Calculated properties

* Sr2Fe2OS2Cl2 (I4/mmm, tetragonal), -1% uniaxial strain along [001]: HSE06 cell volume per atom 19.5 Å³/atom
* TaW3 (Immm), +2% biaxial strain in the (001) plane: HSE06 cell volume per atom 16.6 Å³/atom
* Ba4MgTe5 (I4/mmm, tetragonal): PET-OMat-S (machine-learned potential) cell volume per atom 41.7 Å³/atom
* BaCu2GeS3Se (P1, triclinic), -1% biaxial strain in the (100) plane: r2SCAN+D3(BJ) cell volume per atom 22.2 Å³/atom
* Ag2SiSeTe2 (Cmc21): PBEsol cell volume per atom 27.4 Å³/atom
* YCoC2 (Amm2, orthorhombic): MACE-MPA-0 (machine-learned potential) cell volume per atom 12.2 Å³/atom
* Nb3Ir (Pm-3n, cubic): PET-MAD-S 1.6 (machine-learned potential) cell volume per atom 17.1 Å³/atom; vs experimental value: volume 16.89 Å³/atom (diffraction)
* B2Cl3I3 (Pm), at 4.5 GPa: r2SCAN+D3(BJ) cell volume per atom 25.5 Å³/atom
* Y4MoAl3 (I4/mmm, tetragonal): PBEsol cell volume per atom 22.3 Å³/atom
* PNO (I212121, orthorhombic): PBEsol cell volume per atom 12.6 Å³/atom
* V2CuC (R3m): r2SCAN+SOC cell volume per atom 11.4 Å³/atom
* In2Al2N3Sb (Pm, monoclinic): HSE06 cell volume per atom 16.5 Å³/atom